DFT results

| crystal | symmetry | system | functional | remark | result | lab value |
|---|---|---|---|---|---|---|
| C$_{13}$H$_{17}$Cl$_2$N$_5$O$_2$Pt | P$\bar{1}$, #2 | - | HSE06+D3(BJ) | - | calculated E$_g$^dir 2.592 eV | - |
| InNbP$_2$O$_8$ | C2/m, #12 | under an applied pressure of 9 GPa | EV93 | - | absorption edge at α = 10 μm⁻¹ 1.167 eV; index of refraction at 193 nm 1.725; k at 193 nm 0.779 | - |
| TiGe | Cmmm | on the lattice of TiSi | SCAN+rVV10 | doubtful | mean carrier speed at the Fermi energy 4.368 10⁵ m/s | - |
| Rh$_8$Cu | I4/mmm, #139 | - | HSE12 | - | average volume per atom 13 A^3/atom | - |
| Nb$_2$WS$_4$Te$_2$ | P3m1, #156 | - | r²SCAN-L | - | density of states within about 0.2 eV of the Fermi energy 0.861 states/eV per atom | - |
| NbWMoTe$_6$ | Cm, #8 | - | HSE06 hybrid DFT | doubtful: it includes the strain energy of another functional's geometry | E$_{form}$ -0.3 eV atom⁻¹ | - |
| Ge$_6$SiC | P3m1, #156 | - | r2SCAN meta-GGA | - | average volume per atom 20 A^3/atom | - |
| Ba2CuO3 | Immm | +2.4% biaxial strain in the (001) plane | DFT (PBEsol) | - | average volume per atom 17 A^3/atom | - |
| orthorhombic SrCuO$_2$ | - | uniaxially strained by -1% along [010] | r2SCAN meta-GGA | - | maximum distance from O to its first-shell neighbors 1.956 angstrom; average Poisson strain 0.394 % | - |
| InCoI3 | C2/m | on the lattice of InMnI3 | HSE06 hybrid DFT | - | calculated bandgap 2.3 eV | - |
| C$_{14}$H$_{14}$N$_4$O$_6$ | P$\bar{1}$, #2 | under an applied pressure of 1 GPa | MS0 | - | conduction-band effective mass 3.98 m_0 | - |
| C$_4$H$_5$N$_3$O$_2$ | P1, #1 | under an applied pressure of 4 GPa | rVV10 | doubtful: it relaxed to a cell whose proportions differ from the given one's by over 8% | average volume per atom 8 A^3/atom | C4H5N3O2 (P1) at ambient pressure: volume 9.69 Å³/atom (105 K, diffraction) |
| Sr$_2$Pd$_3$MgBi$_4$ | P$\bar{4}$m2, #115 | - | SevenNet-0 (machine-learned potential) | - | E$_{form}$ -0.6 eV atom⁻¹ | - |
| Ni$_3$Co | P6$_3$/mmc, #194 | - | DFT (PBEsol) | - | average volume per atom 10 A^3/atom | - |
| zirconium triselenide | P2$_1$/m, #11 | uniaxially strained by +1.6% along [001] | HSE12s | - | calculated E$_g$^dir 1.334 eV | - |
| Au$_8$Pb$_2$Sb | C2/m, #12 | - | PET-MAD-S 1.6 (machine-learned potential) | without LO-TO splitting | ω$_{max}$(Γ) 147 1/cm | - |